- tetragonal beryllium sulfate, at 4 GPa: PBE lattice constant a 4.369 Å, c 6.941 Å, ρ 2.634 g/cm³, ⟨dNN⟩ 1.503 Å, shortest S–neighbor distance in the first coordination shell 1.480 Å, d_max from S to its first coordination shell 1.480 Å [measured: BeSO4 (I-4) at ambient pressure: a = 4.49, c = 6.9 Å (diffraction); BeSO4 (tetragonal, I-4) at ambient pressure: density = 2.443 g/cm³]
- ordered Ge0.9375Si0.0625 (space group Pm, monoclinic), uniaxially strained by -1.5% along [010]: PBEsol lattice constant a 6.951 Å, unit-cell edge length b 3.950 Å, c 13.14 Å, ρ 5.143 g/cm³, ⟨dNN⟩ 2.438 Å, shortest Si–neighbor distance in the first coordination shell 2.415 Å
- RbNa7Co2O6 (space group C2/m): PBE+U lattice constant a 10.88 Å, unit-cell edge length b 4.421 Å, c 10.83 Å, β angle of the conventional unit cell 91.60 degrees [measured: a = 10.847, b = 4.376, c = 10.72 Å (on the paper's own axes)]
- Sn2OF2 (space group C2/m, monoclinic), under biaxial strain of +1% in the (001) plane: rev-vdW-DF2 lattice constant a 9.302 Å, unit-cell edge length b 7.986 Å, c 5.140 Å, ρ 5.118 g/cm³, ⟨dNN⟩ 2.134 Å, shortest O–neighbor distance in the first coordination shell 2.079 Å [measured: Sn2OF2 (C2/m): a = 9.296, b = 8.076, c = 5.074 Å (diffraction structure determination, on the paper's own axes); unstrained Sn2OF2 (C2/m): density = 5.11 g/cm³ (single crystal, measured density)]
- ordered GaAs0.5Sb0.5 (space group Pmm2, orthorhombic): r²SCAN lattice constant a 4.179 Å, unit-cell edge length b 4.179 Å, c 17.66 Å, ρ 5.428 g/cm³, ⟨dNN⟩ 2.537 Å
- NbSiC2 (space group P3m1, trigonal): PBEsol lattice constant a 3.196 Å, c 10.94 Å, ρ 4.977 g/cm³, ⟨dNN⟩ 1.962 Å
- Ba2ZrTiO6 (space group P4/mmm): PBEsol lattice constant a 5.750 Å, c 4.102 Å, ρ 6.242 g/cm³, ⟨dNN⟩ 2.174 Å
- ordered Ti0.5Zr0.5C (space group P4/mmm, tetragonal): PBEsol lattice constant a 3.191 Å, c 4.492 Å, ρ 5.922 g/cm³, ⟨dNN⟩ 2.246 Å
- SrCa2Fe2O5 (space group Immm, orthorhombic): PBE+U lattice constant a 3.386 Å, unit-cell edge length b 3.947 Å, c 20.61 Å
- SbGaN2 (space group P3m1, trigonal): PBE+D3(BJ) lattice constant a 3.246 Å, c 6.855 Å, ρ 5.826 g/cm³, ⟨dNN⟩ 2.031 Å
- rhombohedral indium monoselenide: PBE+D3(BJ) lattice constant a 4.038 Å, c 24.92 Å, ρ 5.487 g/cm³, ⟨dNN⟩ 2.662 Å, shortest Se–neighbor distance in the first coordination shell 2.662 Å, d_max from Se to its first coordination shell 2.662 Å [measured: a = 4 Å (rhombohedral, X-ray diffraction), density = 5.59 g/cm³ (rhombohedral)]
- NaCrO2 (space group C2/m), +3% biaxial strain in the (001) plane: PBEsol lattice constant a 5.197 Å, unit-cell edge length b 3.070 Å, c 5.512 Å, ρ 4.265 g/cm³, ⟨dNN⟩ 2.105 Å, shortest Na–neighbor distance in the first coordination shell 2.355 Å
- w-boron nitride (space group P6_3mc, hexagonal): LDA lattice constant a 2.523 Å, c 4.175 Å, ρ 3.580 g/cm³, ⟨dNN⟩ 1.548 Å, shortest B–neighbor distance in the first coordination shell 1.548 Å, d_max from B to its first coordination shell 1.563 Å [measured: a = 2.55, c = 4.215 Å (wurtzite (B4), X-ray powder diffraction), density = 3.49 g/cm³ (wurtzite, 296 K)]
- Ti2CO (space group R-3m, rhombohedral), under biaxial strain of +2% in the (11-20) plane: PBEsol lattice constant a 3.042 Å, c 15.32 Å, ρ 5.106 g/cm³, ⟨dNN⟩ 2.119 Å, shortest C–neighbor distance in the first coordination shell 2.087 Å, d_max from C to its first coordination shell 2.106 Å
- trinickel boride (space group Pnma, orthorhombic), uniaxially strained by -2.4% along [010]: r²SCAN lattice constant a 5.211 Å, unit-cell edge length b 6.399 Å, c 4.364 Å, ρ 8.530 g/cm³, ⟨dNN⟩ 2.014 Å, shortest B–neighbor distance in the first coordination shell 2.013 Å [measured: Ni3B (Pnma): a = 5.222, b = 6.617, c = 4.392 Å (293 K, diffraction, on the paper's own axes); unstrained Ni3B (Pnma): density = 8.17 g/cm³ (298 K)]
- GdCo4B4 (space group P4_2/nmc, tetragonal): PBE+U lattice constant a 5.022 Å, c 7.012 Å [measured: a = 5.043, c = 7.049 Å (298 K)]
- TaWCSi (space group R3m, rhombohedral), under biaxial strain of -1% in the (0001) plane: PBE lattice constant a 3.076 Å, c 19.87 Å, ρ 12.39 g/cm³, ⟨dNN⟩ 2.279 Å, shortest C–neighbor distance in the first coordination shell 2.108 Å, d_max from C to its first coordination shell 2.174 Å
- ordered In0.75Ga0.25AlO3 (space group R3, rhombohedral), at 10 GPa: PBEsol lattice constant a 5.020 Å, c 26.07 Å, ρ 6.251 g/cm³, ⟨dNN⟩ 1.895 Å, shortest O–neighbor distance in the first coordination shell 1.845 Å, d_max from O to its first coordination shell 2.257 Å
- La2CoVS6 (space group P4/mmm, tetragonal): PBEsol lattice constant a 6.342 Å, c 4.579 Å, ρ 5.229 g/cm³, ⟨dNN⟩ 2.414 Å
- FePtPdNi (space group P2/m, monoclinic), uniaxially strained by +1.5% along [100]: PBEsol lattice constant a 4.577 Å, unit-cell edge length b 2.672 Å, c 4.529 Å, ρ 13.11 g/cm³, ⟨dNN⟩ 2.629 Å, shortest Ni–neighbor distance in the first coordination shell 2.629 Å
- InGa3O6 (space group Cm), +2.4% biaxial strain in the (100) plane: PBE lattice constant a 12.12 Å, unit-cell edge length b 3.240 Å, c 6.295 Å, ρ 5.861 g/cm³, ⟨dNN⟩ 1.936 Å, shortest O–neighbor distance in the first coordination shell 1.854 Å
- ordered CdS0.4Se0.2Te0.4 (space group I-4m2, tetragonal): PBE lattice constant a 4.446 Å, c 31.08 Å, ρ 5.191 g/cm³, ⟨dNN⟩ 2.686 Å, shortest Te–neighbor distance in the first coordination shell 2.833 Å, d_max from Te to its first coordination shell 2.834 Å
- ordered Cd0.25Hg0.75S0.25Te0.75 (space group Pmm2, orthorhombic), uniaxially strained by +0.75% along [100]: PBE lattice constant a 4.625 Å, unit-cell edge length b 9.205 Å, c 6.420 Å, ρ 6.859 g/cm³, ⟨dNN⟩ 2.742 Å, shortest Te–neighbor distance in the first coordination shell 2.842 Å
- ordered Ga0.5Al1.5BAs3 (space group P31m, trigonal): PBEsol lattice constant a 6.531 Å, c 6.327 Å, ρ 4.418 g/cm³, ⟨dNN⟩ 2.235 Å
- Hf3Zr2TiN6 (space group C2/m, monoclinic): r²SCAN lattice constant a 10.06 Å, unit-cell edge length b 4.495 Å, c 6.395 Å, ρ 10.28 g/cm³, ⟨dNN⟩ 2.218 Å, β angle of the conventional unit cell 108.4 degrees
- NbW3 (space group P4/mmm, tetragonal): PBEsol lattice constant a 4.492 Å, c 3.177 Å, ρ 16.69 g/cm³, ⟨dNN⟩ 2.751 Å, shortest W–neighbor distance in the first coordination shell 2.751 Å, d_max from W to its first coordination shell 2.751 Å
- Ag7In3 (space group P3m1, trigonal), under biaxial strain of -0.75% in the (0001) plane: PBE+D3(BJ) lattice constant a 2.969 Å, c 24.78 Å, ρ 9.655 g/cm³, ⟨dNN⟩ 2.909 Å, shortest In–neighbor distance in the first coordination shell 2.969 Å, d_max from In to its first coordination shell 3.071 Å
- SrFeCO2 (space group P4/mmm, tetragonal), uniaxially strained by +1.5% along [001]: PBE lattice constant a 4.036 Å, c 3.703 Å, ρ 5.162 g/cm³, ⟨dNN⟩ 2.095 Å, shortest Sr–neighbor distance in the first coordination shell 2.738 Å, d_max from Sr to its first coordination shell 2.854 Å
- NbWSe2Te2 (space group P3m1, trigonal), uniaxially strained by +1.2% along [1-100]: rev-vdW-DF2 lattice constant a 3.517 Å, c 13.38 Å, ρ 8.049 g/cm³, ⟨dNN⟩ 2.644 Å, shortest Te–neighbor distance in the first coordination shell 2.739 Å, d_max from Te to its first coordination shell 2.804 Å
- W3ZrSe8 (space group Pmm2): PBE+D3(BJ) lattice constant a 3.349 Å, unit-cell edge length b 12.69 Å, c 5.845 Å, ρ 8.517 g/cm³, ⟨dNN⟩ 2.556 Å, shortest Se–neighbor distance in the first coordination shell 2.543 Å
- ordered Sn0.75Ge0.25O2 (space group Immm, orthorhombic): PBE lattice constant a 6.320 Å, unit-cell edge length b 6.715 Å, c 6.732 Å, ρ 6.472 g/cm³, ⟨dNN⟩ 1.992 Å
- L12 MnPt3 (space group Pm-3m), spins alternating (001) planes: PBEsol lattice constant a 3.875 Å, ρ 18.27 g/cm³, ⟨dNN⟩ 2.737 Å [measured: MnPt3 (Pm-3m): a = 3.89 Å]